DFT results

LaPdCuCd [R3m] | DFT-r2SCAN | density: 8.095 g/cm³ | mean distance to the nearest neighbour: 2.769 Å | lattice constant a: 4.601 Å | lattice constant c: 14.14 Å | mean distance from the Cd site to its 6 nearest neighbours: 2.726 Å
Zn2Sr2SiGe [P-6m2, No. 187] | DFT-PBEsol | density: 4.789 g/cm³ | mean distance to the nearest neighbour: 2.750 Å | lattice constant a: 4.276 Å | lattice constant c: 8.907 Å | mean distance from the Sr site to its 12 nearest neighbours: 3.325 Å
Ba2BiCl [R-3m] | DFT-HSE06 | density: 5.201 g/cm³ | mean distance to the nearest neighbour: 3.454 Å | lattice constant a: 5.022 Å | lattice constant c: 22.76 Å | mean distance from the Cl site to its 6 nearest neighbours: 3.487 Å
MoCaSe4 [I41/a, No. 88] | DFT-HSE06 | density: 4.464 g/cm³ | mean distance to the nearest neighbour: 2.432 Å | lattice constant a: 6.419 Å | lattice constant c: 16.32 Å | mean distance from the Se site to its first shell of neighbours: 2.307 Å
HfMoSi2C4 [P3m1] | DFT-r2SCAN | density: 6.357 g/cm³ | mean distance to the nearest neighbour: 1.946 Å | lattice constant a: 3.222 Å | lattice constant c: 11.00 Å | mean distance from the Hf site to its 4 nearest neighbours: 2.116 Å
Ni2Lu2O7 [Fd-3m, No. 227] | DFT-HSE06 | density: 8.497 g/cm³ | mean distance to the nearest neighbour: 1.934 Å | lattice constant a: 9.675 Å | mean distance from the Lu site to its 2 nearest neighbours: 2.095 Å
SnCa4GeS6 [C2/m, No. 12] | DFT-HSE06 | density: 3.271 g/cm³ | mean distance to the nearest neighbour: 2.810 Å | lattice constant a: 6.955 Å | lattice constant b: 12.10 Å | lattice constant c: 6.951 Å | β of the conventional cell: 109.3 °
IrBa2O4 [I4/mmm, No. 139] | DFT-r2SCAN | density: 8.207 g/cm³ | mean distance to the nearest neighbour: 2.214 Å | lattice constant a: 4.011 Å | lattice constant c: 13.36 Å | mean distance from the Ba site to its 9 nearest neighbours: 2.799 Å [measured: a = 4.03, c = 13.333 Å (K2NiF4-type layered perovskite, tetragonal)]
ScCuAlSn [Pmmm] | DFT-r2SCAN | density: 5.940 g/cm³ | mean distance to the nearest neighbour: 2.915 Å | lattice constant a: 4.104 Å | lattice constant b: 4.140 Å | lattice constant c: 4.183 Å | mean distance from the Cu site to its 12 nearest neighbours: 2.929 Å
CePt2Al2 [P4/nmm] | DFT-PBEsol | density: 10.58 g/cm³ | mean distance to the nearest neighbour: 2.623 Å | lattice constant a: 4.182 Å | lattice constant c: 10.49 Å | mean distance from the Ce site to its 16 nearest neighbours: 3.278 Å
hcp In [P63/mmc, No. 194] | DFT-PBEsol | density: 7.390 g/cm³ | mean distance to the nearest neighbour: 3.274 Å | lattice constant a: 3.361 Å | lattice constant c: 5.274 Å | mean distance from the In site to its 12 nearest neighbours: 3.318 Å [measured: In (A6, I4/mmm): density 7.31 g/cm³ (298 K)]
SnBi2Se2Te2 [I-4m2] | DFT-r2SCAN | density: 7.080 g/cm³ | mean distance to the nearest neighbour: 2.998 Å | lattice constant a: 6.160 Å | lattice constant c: 11.74 Å | mean distance from the Bi site to its 6 nearest neighbours: 3.069 Å